compound & case & functional & energy above the Pourbaix hull at pH = 7 and E = 1.23 V [eV/atom] & dissolved plus gaseous atom fraction on an O- and H-free basis (pH = 7, E = 1.23 V) [%] & Pilling–Bedworth ratio for the O-containing solids formed at pH 7 and 1.23 V \\
\hline
potassium struvite (KMgPO4·6H2O) & pH: 7 & a Pourbaix diagram (r2SCAN, with tabulated energies of ions and oxides) & 0.01 & 100 & 0.0 \\